DFT results

According to PET-OMat-S (machine-learned potential), neutral v_P in BaPdCu5P2 in No. 123 (36-atom simulation cell, with respect to the elemental phases) has a formation energy of 1.85 eV.
At the OFR2 level, RbAgGaF6 in No. 5 shows a density of states within about 0.2 eV of the Fermi energy of 0.619 states/eV per atom.
According to HSE06, W substituting for As in Cu3AsS2Se2 in Fmm2 (1 in 4) (remark: doubtful: a missing or small moment may come from starting with too little spin, or none) has a density of states within about 0.4 eV of the Fermi energy of 0.166 states/eV per atom.
At the PET-OMat-S (machine-learned potential) level, Ir substituting for Mg in MgCu2SiS4 in Pmn21 (1 in 4) shows a substitution energy of 4.40 eV.
At the HSE06 level, AgInBi(110) surface in No. 216 (film thickness 9.6 Å) (remark: doubtful: it includes the strain energy of another functional's geometry) shows a surface energy per unit area of 0.40 J/m^2.
According to HSE06, neutral v_H in KCrC4H4O10 in No. 12 (supercell of 40 atoms) (remark: doubtful) has a theoretical largest gap near EF of 1.864 eV, a theoretical ε(lowest unoccupied) − ε(highest occupied) of 1.864 eV, a M_tot per cell of 1 μ_B and a maximum local spin moment of 2.866 μ_B.
According to TPSS, zinc-blende AlAs has a mean atomic volume of 23.2 Å³ per atom. When it is measured, the volume is 22.67 Å³/atom (diffraction).
At the PBEsol level, Ba2AuO2Cl in No. 166 shows a theoretical band gap Eg of 2.24 eV.
According to GFN1-xTB (tight binding), Ge2Si7C in No. 8 has a density of states within about 0.4 eV of the Fermi energy of 0.122 states/eV per atom.
At the HSE06 level, CuGe2As3(010) surface in No. 44 (film thickness 5.9 Å) (remark: doubtful: it includes the strain energy of another functional's geometry) shows a surface energy per unit area of 0.68 J/m^2.
According to HSE06, D023 MgAg3(100) surface (film thickness 6.1 Å) has a theoretical band gap Eg of 0.00 eV.
At the DD-r2SCANH level, Ga_Al (site 1 of 2) in ordered In1.5Al0.5O3 in No. 148 (sublattice concentration 1/4) shows a theoretical largest gap near EF of 4.087 eV and a theoretical ε(lowest unoccupied) − ε(highest occupied) of 4.087 eV.
At the PBEsol level, Nb3WMo2 in Imma shows a mean atomic volume of 16.4 Å³ per atom.
At the r2SCAN level, Ta_Nb in A15 Nb3Sb (sublattice concentration 1/24) shows a density of states within about 0.4 eV of the Fermi energy of 0.657 states/eV per atom.
According to PBEsol, Au_Pt in PtZn3 in No. 59 (sublattice concentration 1/8) has a substitution energy of 0.86 eV.
At the r2SCAN+rVV10 level, a neutral As vacancy (site 3 of 3) in InAl4P2As3 in Cm (30-atom cell, from the pure elements) (remark: doubtful: it includes the strain energy of another functional's geometry) shows a formation energy of 4.78 eV.
According to PBEsol, neutral I_Li in LiNi2IO6 in No. 146 (supercell of 40 atoms) has a maximum local spin moment of 1.369 μ_B.
At the SG4 level, Ba5Mg4Ga(101) surface in No. 123 (film thickness 8.1 Å) (remark: doubtful) shows a density of states within about 0.2 eV of the Fermi energy of 1.176 states/eV per atom.
At the r2SCAN level, tetragonal YC2(001) surface in No. 139 (film thickness 15.4 Å) shows an average nearest-neighbour interatomic distance of 1.663 Å, a z_max − z_min of the slab's atomic positions of 13.63 Å and a shortest interatomic contact of 1.289 Å.
According to HSE06, beta-LiSn(001) surface in No. 141 (film thickness 4.3 Å) has a density of states within about 0.2 eV of the Fermi energy of 0.461 states/eV per atom.
According to MGGAC, CaPtGeSi2(100) surface in No. 107 (film thickness 8.5 Å) (remark: doubtful) has a density of states within about 0.2 eV of the Fermi energy of 0.290 states/eV per atom.
According to LDA, KH3Cu2Se2O10 in No. 12 has a maximum local spin moment of 0.000 μ_B.
At the r2SCAN level, neutral v_P (next to 3 Al and 1 In) in In3Al3P2Sb4 in No. 1 (24-atom simulation cell, with respect to the elemental phases) shows a formation energy of 3.19 eV.
At the HSE06 level, BaTa2O6(10-11) surface in No. 162 (film thickness 10.7 Å) shows a theoretical band gap Eg of 5.92 eV. Experimentally, bulk BaTa2O6 (orthorhombic) has a band gap of 4.1 eV.